compound  symmetry  case  functional  result  observed
TaP  P-6m2  -  r²SCAN  lattice constant a 3.318 Å; lattice constant c 3.315 Å; density 11.13 g/cm³; mean distance to the nearest neighbour 2.533 Å; shortest distance from P to its first shell of neighbours 2.533 Å; longest distance from P to its first shell of neighbours 2.533 Å  TaP (NbAs type, I41md): density 10.9 g/cm³
CsKH6SnO6  R3  -  r²SCAN  lattice constant a 6.935 Å; density 3.731 g/cm³; mean distance to the nearest neighbour 1.297 Å  -
Hg<sub>2</sub>AsCl  R3m  -  LDA  lattice constant a 4.392 Å; lattice constant c 20.50 Å; density 7.441 g/cm³; mean distance to the nearest neighbour 2.593 Å  -
CrVO4-type PVO4  Cmcm  -0.75% biaxial strain in the (001) plane  r²SCAN  lattice constant a 5.186 Å; lattice constant b 7.731 Å; lattice constant c 6.384 Å; density 3.787 g/cm³; mean distance to the nearest neighbour 1.597 Å; shortest distance from O to its first shell of neighbours 1.516 Å  PVO4 (Cmcm): a = 5.232, b = 7.774, c = 6.285 Å (diffraction, on the paper's own axes)
TaWMo  Fmm2  +1.5% (001) biaxial strain  GGA-PBE  lattice constant a 3.259 Å; lattice constant b 4.657 Å; lattice constant c 13.37 Å; density 15.08 g/cm³; mean distance to the nearest neighbour 2.731 Å; shortest distance from W to its first shell of neighbours 2.705 Å  -
CoMnV2O7  C2  -  GGA-PBEsol  lattice constant a 6.222 Å; lattice constant b 8.452 Å; lattice constant c 5.027 Å; density 4.221 g/cm³; mean distance to the nearest neighbour 1.775 Å; β of the conventional cell 102.7 °  -
ZrCl<sub>3</sub>  P6<sub>3</sub>/mcm  +0.75% axial strain in the [1-100] direction  PBE+D3(BJ)  lattice constant a 6.363 Å; lattice constant c 6.006 Å; density 3.130 g/cm³; mean distance to the nearest neighbour 2.544 Å; shortest distance from Zr to its first shell of neighbours 2.544 Å; longest distance from Zr to its first shell of neighbours 2.545 Å  unstrained ZrCl3 (phase not stated): density 3 g/cm³ (291 K); unstrained ZrCl3 (β, P63/mcm): a = 6.384, c = 6.134 Å
Sn<sub>4</sub>SeTe<sub>3</sub>  P4/mmm  -1.5% (001) biaxial strain  GGA-PBEsol  lattice constant a 4.321 Å; lattice constant c 12.45 Å; density 6.693 g/cm³; mean distance to the nearest neighbour 3.032 Å; shortest distance from Te to its first shell of neighbours 3.055 Å; longest distance from Te to its first shell of neighbours 3.232 Å  -
In<sub>2</sub>AsSb  C222  -1.5% axial strain in the [100] direction  GGA-PBE  lattice constant a 3.137 Å; lattice constant b 8.090 Å; lattice constant c 8.106 Å; density 6.883 g/cm³; mean distance to the nearest neighbour 2.926 Å; shortest distance from In to its first shell of neighbours 2.883 Å  -
zincblende MgS  -  -  r²SCAN  lattice constant a 5.663 Å; density 2.062 g/cm³; mean distance to the nearest neighbour 2.452 Å; shortest distance from Mg to its first shell of neighbours 2.452 Å; longest distance from Mg to its first shell of neighbours 2.452 Å  a = 5.62 Å (zincblende); MgS (cubic, Fm-3m): density 2.68 g/cm³ (298 K)
Sc8InGaAl2N12  P-1  -  GGA-PBE  lattice constant a 6.317 Å; lattice constant b 6.318 Å; lattice constant c 8.245 Å; density 4.828 g/cm³; mean distance to the nearest neighbour 2.185 Å; shortest distance from Ga to its first shell of neighbours 2.188 Å  -
Ta<sub>2</sub>O<sub>4</sub>S  C2/m  external pressure of 1.5 GPa  GGA-PBEsol  lattice constant a 8.368 Å; lattice constant b 7.323 Å; lattice constant c 5.903 Å; density 5.293 g/cm³; mean distance to the nearest neighbour 1.957 Å; shortest distance from O to its first shell of neighbours 1.862 Å  -
Ga2HfZrP4F2  Imm2  -  GGA-PBEsol  lattice constant a 3.817 Å; lattice constant b 14.89 Å; lattice constant c 6.615 Å; density 5.046 g/cm³; mean distance to the nearest neighbour 2.329 Å; shortest distance from F to its first shell of neighbours 2.203 Å  -
ZrReS<sub>4</sub>  P-6m2  -1% (0001) biaxial strain  PBE+D3(BJ)  lattice constant a 3.345 Å; lattice constant c 11.78 Å; density 5.902 g/cm³; mean distance to the nearest neighbour 2.468 Å; shortest distance from Zr to its first shell of neighbours 2.527 Å; longest distance from Zr to its first shell of neighbours 2.527 Å  -
TiTaW<sub>2</sub>Mo<sub>4</sub>  R-3m  -  GGA-PBEsol  lattice constant a 4.454 Å; lattice constant c 21.83 Å; density 13.02 g/cm³; mean distance to the nearest neighbour 2.712 Å; shortest distance from Ta to its first shell of neighbours 2.730 Å; longest distance from Ta to its first shell of neighbours 2.737 Å  -
MgFe6O8  Fm-3m  -  PBE+U  lattice constant a 9.412 Å  -
Sn<sub>2</sub>SSe  Pmn2<sub>1</sub>  +0.5% axial strain in the [001] direction  rev-vdW-DF2  lattice constant a 4.104 Å; lattice constant b 11.51 Å; lattice constant c 4.418 Å; density 5.545 g/cm³; mean distance to the nearest neighbour 2.714 Å; shortest distance from S to its first shell of neighbours 2.639 Å  -
ZrTa2  I4/mmm  -3% uniaxial strain along [001]  GGA-PBEsol  lattice constant a 3.385 Å; lattice constant c 9.948 Å; density 13.20 g/cm³; mean distance to the nearest neighbour 2.842 Å; shortest distance from Ta to its first shell of neighbours 2.768 Å; longest distance from Ta to its first shell of neighbours 3.385 Å  -
KCr<sub>2</sub>Mn<sub>6</sub>O<sub>16</sub>  P-1  -  PBE+U  lattice constant a 5.864 Å; lattice constant b 7.195 Å; lattice constant c 7.209 Å  -
Ru6Ir  P-3m1  -  GGA-PBEsol  lattice constant a 2.694 Å; lattice constant c 29.87 Å; density 14.13 g/cm³; mean distance to the nearest neighbour 2.627 Å; shortest distance from Ru to its first shell of neighbours 2.598 Å; longest distance from Ru to its first shell of neighbours 2.694 Å  -
Ti<sub>2</sub>VCN<sub>2</sub>  C2/m  -0.5% (100) biaxial strain  GGA-PBEsol  lattice constant a 5.144 Å; lattice constant b 8.824 Å; lattice constant c 5.112 Å; density 5.660 g/cm³; mean distance to the nearest neighbour 2.056 Å; shortest distance from Ti to its first shell of neighbours 2.077 Å  -
β-FeB  Pnma  +1% (001) biaxial strain  GGA-PBE  lattice constant a 5.467 Å; lattice constant b 2.975 Å; lattice constant c 3.965 Å; density 6.865 g/cm³; mean distance to the nearest neighbour 1.965 Å; shortest distance from B to its first shell of neighbours 1.800 Å  FeB (Pnma): a = 5.501, b = 2.948, c = 4.06 Å (powder X-ray diffraction, on the paper's own axes); unstrained FeB (orthorhombic, Pnma): density 6.73 g/cm³
LaPdNiGe<sub>2</sub>  P4/nmm  -  GGA-PBE  lattice constant a 4.294 Å; lattice constant c 10.16 Å  -
V<sub>3</sub>Al<sub>3</sub>B<sub>5</sub>  P6<sub>3</sub>/mmc  -  GGA-PBE  lattice constant a 3.421 Å; lattice constant c 24.52 Å  -
Zr<sub>2</sub>NTe  Pmm2  -1.5% (100) biaxial strain  GGA-PBE  lattice constant a 3.301 Å; lattice constant b 3.382 Å; lattice constant c 6.457 Å; density 7.464 g/cm³; mean distance to the nearest neighbour 2.523 Å; shortest distance from Zr to its first shell of neighbours 2.374 Å  -
K<sub>6</sub>TiCrO<sub>7</sub>  Pc  -  PBE+U  lattice constant a 6.635 Å; lattice constant b 9.297 Å; lattice constant c 11.42 Å; β of the conventional cell 123.5 °  -
RuTiCN  P6<sub>3</sub>mc  external pressure of 6 GPa  r²SCAN  lattice constant a 2.929 Å; lattice constant c 11.04 Å; density 7.083 g/cm³; mean distance to the nearest neighbour 1.990 Å; shortest distance from C to its first shell of neighbours 2.023 Å; longest distance from C to its first shell of neighbours 2.298 Å  -
Hf2Ti2S4TeSe3  -  sheet, -0.75% uniaxial strain along a shortest lattice vector  r²SCAN  lattice constant a 7.208 Å; lattice constant b 12.59 Å; mean distance to the nearest neighbour 2.513 Å; height between the outermost atoms 3.407 Å; shortest distance from Ti to its first shell of neighbours 2.436 Å; longest distance from Ti to its first shell of neighbours 2.809 Å  -
baddeleyite-type TaNO  -  -  GGA-PBE  lattice constant a 5.004 Å; lattice constant b 5.062 Å; lattice constant c 5.222 Å; density 10.75 g/cm³; mean distance to the nearest neighbour 2.034 Å; β of the conventional cell 99.72 °  a = 4.968, b = 5.037, c = 5.185 Å (powder, on the paper's own axes)
Au  Fm-3m  -  LDA  lattice constant a 4.054 Å; density 19.64 g/cm³; mean distance to the nearest neighbour 2.867 Å  a = 4.078 Å (fcc), density 19290 kg/m³ (293 K, pure)
marcasite-type RuP<sub>2</sub>  Pnnm  -1.5% (100) biaxial strain  GGA-PBEsol  lattice constant a 5.154 Å; lattice constant b 5.781 Å; lattice constant c 2.819 Å; density 6.447 g/cm³; mean distance to the nearest neighbour 2.259 Å; shortest distance from Ru to its first shell of neighbours 2.313 Å  RuP2 (Pnnm): a = 5.117, b = 5.891, c = 2.871 Å (diffraction, on the paper's own axes); unstrained RuP2 (loellingite, Pnnm): density 6.256 g/cm³ (298 K)
Pt<sub>6</sub>GeIn  P4/mmm  external pressure of 1.5 GPa  GGA-PBEsol  lattice constant a 3.945 Å; lattice constant c 7.880 Å; density 18.39 g/cm³; mean distance to the nearest neighbour 2.757 Å; mean distance from the In site to its 12 nearest neighbours 2.817 Å  -